Calculated properties

Crystal; Symmetry; Case; Theory; Remark; Calculated E_gap [eV]; experiment
TiSnS4; P3m1; -3% biaxial strain in the (0001) plane; LDA; doubtful: the gap is so narrow that the bands may be crossed or inverted; 0.05; -
InAlN2; P3m1; at 6 GPa; r2SCAN; -; 1.47; Al0.5In0.5N (alloy, wurtzite, P63mc): optical gap = 2.56 eV (film, sputtered on sapphire, degenerate n-type 10^20-10^21 cm-3, Burstein-Moss shifted)
Ag2 As2 Ba1 Sr1; P-3m1, no. 164; -; HSE06; -; 0.52; -
Al1 Co2 Mn1; Fm-3m, no. 225; -0.8% biaxial strain in the (001) plane; HSE06; -; 0.00; -
Ag1 Br1 O2 Sr2; R-3m, no. 166; -; PBEsol; -; 2.82; -
TiAl3; Fmmm; -; r2SCAN; -; 0.00; TiAl3 (phase not stated): band gap = 0 eV (metallic, no gap)
Cs2ThAu2Se4; C2/m; -; HSE06; -; 2.13; -
SnSiGe2; P3m1; -; HISS; -; 0.41; -
4H-SnS2; P63mc, no. 186; +3% biaxial strain in the (0001) plane; evGW0@r2SCAN; -; 2.07; unstrained SnS2 (4-layer polytype, P63mc): band gap = 2.22 eV (optical absorption)
Cd1 O6 Ti1 W1; P312, no. 149; -; GW (G0W0 from r2SCAN); -; 4.33; -
orthorhombic LaYO3; Pnma; -2.4% biaxial strain in the (001) plane; HSE06; -; 6.26; -
delafossite PdCoO2; R-3m; +3.6% shear strain between [11-20] and [0001]; r2SCAN; -; 0.00; unstrained PdCoO2 (delafossite, R-3m): band gap = 0 eV (metallic, no gap)
Pb2 Se2 Sn1 Te1; Immm, no. 71; -; TASK; -; 0.59; -
Mg4Zn2S4TeSe; Cm; -; mBJ; -; 3.87; -
Mg1 O7 Zn6; Imm2, no. 44; -; r2SCAN; -; 1.40; -
tetragonal scheelite LuNbO4; -; -; HSE06; -; 5.35; -
Hf2CSn MAX phase; -; +4.5% shear strain between [1-100] and [0001]; HSE06; -; 0.00; -
Al3 Ga1 N2 Sb2; P3m1, no. 156; -; HISS+SOC; -; 0.00; -
Te1 Ti5; C2/m, no. 12; -; rev-vdW-DF2; -; 0.00; -
Ga1 H5 Sr1; P21, no. 4; -; evGW0@r2SCAN; -; 5.14; -
Sb1 Sn1 Te3; P21/m, no. 11; on the lattice of GeSbTe3; HSE06; -; 0.00; -
Hg1 Mg2 Te5 Zn2; R3m, no. 160; +2.25% shear strain between [0001] and [11-20]; r2SCAN+D4; -; 1.07; -
Hf1 N2 Nb1; P-3m1, no. 164; on the lattice of HfZrN2; AM05; -; 0.00; -
HfSnSe2Te2; C2/m; -1% biaxial strain in the (100) plane; HSE06+D3(BJ); -; 0.00; -